Simulation summary

- Na2TiCrS4 in P2/m, on the lattice of Na2TiCrSe4: GGA-PBEsol (remark: doubtful) density of states N(E) averaged over approximately EF ± 0.2 eV 0.400 states/eV per atom
- NbSi in Fm-3m, cubic: OFR2 density of states N(E) averaged over approximately EF ± 0.2 eV 0.688 states/eV per atom, average band velocity magnitude at EF 5.394 10⁵ m/s
- Ti4O5 in I4/m, tetragonal: AM05 density of states N(E) averaged over approximately EF ± 0.2 eV 0.454 states/eV per atom
- 3R-tantalum(IV) selenide: r2SCAN+D3(BJ) density of states N(E) averaged over approximately EF ± 0.2 eV 0.763 states/eV per atom, average band velocity magnitude at EF 2.741 10⁵ m/s
- Sc2SbBi in P63/mmc, at 2 GPa: HSE06 hybrid DFT density of states N(E) averaged over approximately EF ± 0.2 eV 0.145 states/eV per atom
- argentic fluoride (AgF2) in P21/c, monoclinic, biaxial ε∥ = -0.5%, (001) plane: GGA-PBEsol density of states N(E) averaged over approximately EF ± 0.2 eV 0.441 states/eV per atom, strain energy 0.061 meV atom⁻¹, direction-averaged in-plane stress σip (positive for tension) -0.131 GPa
- TiVMoRu in F-43m, cubic: HSE06 hybrid DFT density of states N(E) averaged over approximately EF ± 0.2 eV 0.671 states/eV per atom, average band velocity magnitude at EF 4.806 10⁵ m/s
- Mg2NiN2 in C2/m, monoclinic: r2SCAN+rVV10 density of states N(E) averaged over approximately EF ± 0.2 eV 0.146 states/eV per atom
- V5Al in Cmmm: DFT-LDA density of states N(E) averaged over approximately EF ± 0.2 eV 0.967 states/eV per atom
- Sr2AgGa in Amm2, orthorhombic: r2SCAN+D3(BJ) density of states N(E) averaged over approximately EF ± 0.2 eV 0.741 states/eV per atom, average band velocity magnitude at EF 4.212 10⁵ m/s
- Au3GaAlSb5 in R3m: r2SCAN+SOC density of states N(E) averaged over approximately EF ± 0.2 eV 0.509 states/eV per atom
- MnNi3S4 in P-43m: v2-sregTM density of states N(E) averaged over approximately EF ± 0.2 eV 0.534 states/eV per atom
- beta-Sn in I41/amd, -1.2% uniaxial strain along [100]: TPSS density of states N(E) averaged over approximately EF ± 0.2 eV 0.476 states/eV per atom, average band velocity magnitude at EF 12.74 10⁵ m/s, applied uniaxial stress (σ > 0 for tension) 0.362 GPa
- HfNiCuIn in F-43m, -1% biaxial strain in the (001) plane: MS0 density of states N(E) averaged over approximately EF ± 0.2 eV 0.398 states/eV per atom, average band velocity magnitude at EF 4.641 10⁵ m/s, strain energy 1.230 meV atom⁻¹, direction-averaged in-plane stress σip (positive for tension) -1.348 GPa
- Pt7Au in Fm-3m, cubic: DFT-LDA (remark: doubtful) density of states N(E) averaged over approximately EF ± 0.2 eV 1.552 states/eV per atom
- Mo2AuC in R3m: r2SCAN+SOC density of states N(E) averaged over approximately EF ± 0.2 eV 0.748 states/eV per atom, average band velocity magnitude at EF 3.275 10⁵ m/s
- NaK4NBr2 in R-3m: vdW-DF-C09 density of states N(E) averaged over approximately EF ± 0.2 eV 0.498 states/eV per atom
- WMoSn in I4/mmm, +1% biaxial strain in the (001) plane: GGA-PBEsol density of states N(E) averaged over approximately EF ± 0.2 eV 0.357 states/eV per atom, strain energy 3.731 meV atom⁻¹, direction-averaged in-plane stress σip (positive for tension) 3.201 GPa
- Au2InPdSb2 in R3m, rhombohedral: HSE06 hybrid DFT density of states N(E) averaged over approximately EF ± 0.2 eV 0.406 states/eV per atom
- Ni2In2Sb in P-3m1, trigonal: GGA-PBEsol density of states N(E) averaged over approximately EF ± 0.2 eV 0.555 states/eV per atom, Hill shear modulus 27.08 GPa, isotropic Young's modulus in the Voigt–Reuss–Hill (VRH) scheme 74.74 GPa, elastic stiffness c11 133.2 GPa, elastic stiffness c12 95.01 GPa, elastic stiffness c13 79.55 GPa
- Ta2Ag in P4/nmm, tetragonal: r2SCAN meta-GGA density of states N(E) averaged over approximately EF ± 0.2 eV 0.585 states/eV per atom
- hcp cobalt metal, [1-100], [0001] shear strain component = +1.5%: LDA (VWN) density of states N(E) averaged over approximately EF ± 0.2 eV 0.887 states/eV per atom, average band velocity magnitude at EF 3.390 10⁵ m/s, spin polarization near the Fermi level -57.22 %, maximum local spin moment 1.593 Bohr magnetons [expt.: unstrained Co (P63/mmc): ordered moment = 1.71 μB (powder, for Co)]
- TiRh4Zn2Mg in P4/mmm, tetragonal: GGA-PBEsol density of states N(E) averaged over approximately EF ± 0.2 eV 0.378 states/eV per atom, Hill shear modulus 81.27 GPa, isotropic Young's modulus in the Voigt–Reuss–Hill (VRH) scheme 212.6 GPa, elastic stiffness c11 308.6 GPa, elastic stiffness c12 107.9 GPa, elastic stiffness c13 145.2 GPa
- HfZrTa2Ge2 in I4mm, tetragonal, uniaxial [110] strain of +0.5%: HSE06 hybrid DFT density of states N(E) averaged over approximately EF ± 0.2 eV 0.331 states/eV per atom, strain energy 0.471 meV atom⁻¹, applied uniaxial stress (σ > 0 for tension) 1.646 GPa